First-principles data

[DFT (PBEsol)] Mn3Co3GaGe (P4mm), -1% uniaxial strain along [001]: cell volume per atom = 11 Å³ per atom
[rev-vdW-DF2] zinc-blende scandium(III) nitride: cell volume per atom = 14 Å³ per atom [measured: ScN (Fm-3m): volume 10.94 Å³/atom (diffraction)]
[DFT (r2SCAN)] Co6PtNi (#187): cell volume per atom = 11 Å³ per atom
[MACE-MPA-0 (machine-learned potential)] C5SnN8 (#82): cell volume per atom = 10 Å³ per atom
[DFT (PBEsol)] B2 CoFe: cell volume per atom = 11 Å³ per atom [measured: volume 11.66 Å³/atom (diffraction)]
[DFT (PBE)] RuNiAl2 (#225): cell volume per atom = 13 Å³ per atom
[PBE+D3(BJ)] SnPtS4 (#156), (0001) plane strained biaxially by +0.8%: cell volume per atom = 21 Å³ per atom
[PET-OMat-S (machine-learned potential)] Co3AlSnS2 (#166): cell volume per atom = 15 Å³ per atom
[MACE-MPA-0 (machine-learned potential)] Cu2CdMnCl6 (#146) (remark: doubtful: it relaxed to a cell whose proportions differ from the given one's by over 8%): cell volume per atom = 28 Å³ per atom
[DFT (r2SCAN)] PdS (palladium monosulfide) (#186): cell volume per atom = 19 Å³ per atom [measured: PdS (P42/m): volume 17.07 Å³/atom (diffraction)]
[PET-OMat-S (machine-learned potential)] CeAgCuGe2 (#119): cell volume per atom = 19 Å³ per atom
[DFT (PBEsol)] vacancy-ordered double perovskite cesium hexachloroplatinate(IV) (#225), uniaxially strained by +1% along [111]: cell volume per atom = 30 Å³ per atom [measured: unstrained Cs2PtCl6 (Fm-3m): volume 29.35 Å³/atom (diffraction)]